Simulation summary

Within r2SCAN+D3(BJ), trigonal Cs2LiAlF6 (space group P-3m1, No. 164) is found to have a static dielectric constant ε0 of 6.8.
cubic CaThF6 (space group Fm-3m, No. 225) was studied in DFT-r2SCAN, where its static dielectric constant ε0 equals 5.2.
rhombohedral LiCaCl3 (space group R3c, No. 161) was studied in DFT-PBEsol, where its static dielectric constant ε0 equals 8.4.
Within DFT-r2SCAN, orthorhombic SrHfO3 (space group Cmcm, No. 63) (+1% (001) biaxial strain) is found to have a static dielectric constant ε0 of 38.2. Experiment gives unstrained SrHfO3 (orthorhombic perovskite, Pnma) a static permittivity of 26.2 (300 K, parallel-plate capacitance).
Within DFT-r2SCAN, HfZrGe2O8 (space group I-4m2) (+1.5% biaxial strain in the (100) plane) is found to have a static dielectric constant ε0 of 15.4.
Within DFT-r2SCAN, monoclinic KRbLaYTe4 (space group P2/m, No. 10) is found to have a static dielectric constant ε0 of 12.1.
triclinic NaAgCdSiS2Se2 (space group P1, No. 1) was studied in DFT-r2SCAN, where its static dielectric constant ε0 equals 8.4.
Within DFT-r2SCAN, wurtzite MgTe ([11-20]–[1-100] shear strain: +1.5%) is found to have a static dielectric constant ε0 of 7.3. Measurements on unstrained MgTe (β, wurtzite, P63mc) find a static permittivity of 6.1.
Within DFT-PBEsol, Ba2CaB2Se4O2 (space group P-1) is found to have a static dielectric constant ε0 of 10.8.
tetragonal Li3PO4 (space group I-42m, No. 121) was studied in DFT-PBEsol, where its static dielectric constant ε0 equals 5.7.
Within DFT-PBEsol, SiGeO4 (space group Pnc2) is found to have a static dielectric constant ε0 of 12.9.
Within DFT-r2SCAN, CsRbK2Br4 (space group P2/m) is found to have a static dielectric constant ε0 of 5.1.